HSE06+D3 predicts that C26H8Br2F14N2O4 (P-1) (at 2 GPa) (remark: doubtful: two programs disagree under rVV10) has a lattice parameter a of 5.176 angstrom, a unit cell dimension b of 10.62 angstrom, a cell length c of 10.89 angstrom and a ΔV/V0 of -10.64 %. As measured, C26H12Br4FeO2S12 (C2/c) has a = 39.69, b = 7.01, c = 13.14 Å (296.1 K, X-ray diffraction, on the paper's own axes). r2SCAN+D3(BJ) gives C26H12Br4FeO2S12 (C2/c) (under biaxial strain of -2% in the (001) plane) a lattice parameter a of 38.78 angstrom, a unit cell dimension b of 6.772 angstrom, a cell length c of 13.21 angstrom, a crystal density of 2.199 g/cm3, an average nearest-neighbour interatomic distance of 1.402 angstrom and a shortest H–X distance (X in the first shell) of 1.078 angstrom. r2SCAN meta-GGA gives tin cadmium sulfide (Sn3CdS4) (Pm-3m) a lattice parameter a of 5.722 angstrom, a crystal density of 5.291 g/cm3, an average nearest-neighbour interatomic distance of 2.861 angstrom, a shortest Sn–X distance (X in the first shell) of 2.861 angstrom and a longest Sn–X distance (X = first-shell neighbor) of 2.861 angstrom. HSE06 hybrid DFT predicts that Ge6SnSi3C6 (Pm) (under biaxial strain of +2% in the (001) plane) has a lattice parameter a of 5.960 angstrom, a unit cell dimension b of 6.966 angstrom, a cell length c of 5.901 angstrom, a crystal density of 5.100 g/cm3, an average nearest-neighbour interatomic distance of 2.026 angstrom and a shortest Si–X distance (X in the first shell) of 1.930 angstrom. Experimentally, CoReO4 (Cmmm) has a = 6.516, b = 6.742, c = 2.892 Å (on the paper's own axes). r2SCAN meta-GGA predicts that cobalt rhenium oxide (CoReO4) (Cmmm) has a lattice parameter a of 6.279 angstrom, a unit cell dimension b of 6.558 angstrom, a cell length c of 2.841 angstrom, a crystal density of 8.776 g/cm3 and an average nearest-neighbour interatomic distance of 1.884 angstrom. r2SCAN meta-GGA gives manganese nickel molybdenum oxide (Mn2NiMoO6) (R3) (external pressure of 4 GPa) (remark: doubtful) a lattice parameter a of 5.013 angstrom, a cell length c of 13.95 angstrom, a crystal density of 5.917 g/cm3, an average nearest-neighbour interatomic distance of 1.952 angstrom, a shortest O–X distance (X in the first shell) of 1.902 angstrom and a longest O–X distance (X = first-shell neighbor) of 2.168 angstrom. r2SCAN meta-GGA gives intermetallic Ni2AgCu3Al2 (R3m) a lattice parameter a of 4.113 angstrom, a cell length c of 20.38 angstrom, a crystal density of 7.841 g/cm3 and an average nearest-neighbour interatomic distance of 2.455 angstrom. r2SCAN+rVV10 predicts that Tl4SSe (C2/m) (-1.6% biaxial strain in the (010) plane) has a lattice parameter a of 13.44 angstrom, a unit cell dimension b of 4.372 angstrom, a cell length c of 7.353 angstrom, a crystal density of 8.524 g/cm3, an average nearest-neighbour interatomic distance of 2.920 angstrom and a shortest S–X distance (X in the first shell) of 2.874 angstrom. r2SCAN meta-GGA gives manganese nickel arsenide (MnNi2As) (P4/mmm) a lattice parameter a of 3.681 angstrom, a cell length c of 7.205 angstrom, a crystal density of 8.411 g/cm3 and an average nearest-neighbour interatomic distance of 2.573 angstrom. Experiment gives C4H11NO2 (P21/c) a = 6.086 Å (single crystal, 200 K, single-crystal X-ray diffraction, on the paper's own axes). r2SCAN+D3(BJ) gives C4H11NO2 (P2_1/c) (external pressure of 1.5 GPa) a lattice parameter a of 5.725 angstrom, a unit cell dimension b of 10.17 angstrom, a cell length c of 10.24 angstrom, a crystal density of 1.413 g/cm3, an average nearest-neighbour interatomic distance of 1.085 angstrom and a shortest C–X distance (X in the first shell) of 1.089 angstrom. DFT (PBEsol) gives lead zirconium titanium oxide (Pb2ZrTiO6) (Pmm2) a lattice parameter a of 4.012 angstrom, a unit cell dimension b of 7.941 angstrom, a cell length c of 4.264 angstrom, a crystal density of 7.940 g/cm3, an average nearest-neighbour interatomic distance of 2.036 angstrom and a shortest Zr–X distance (X in the first shell) of 1.969 angstrom. Experimentally, Sc2Si2O7 (Fd-3m) has a = 9.287 Å (powder, X-ray diffraction) and a density of 4.28 g/cm³ (pyrochlore). r2SCAN meta-GGA predicts that pyrochlore-type Sc2Si2O7 has a lattice parameter a of 9.301 angstrom, a crystal density of 4.261 g/cm3, an average nearest-neighbour interatomic distance of 1.845 angstrom, a shortest O–X distance (X in the first shell) of 1.781 angstrom and a longest O–X distance (X = first-shell neighbor) of 2.014 angstrom.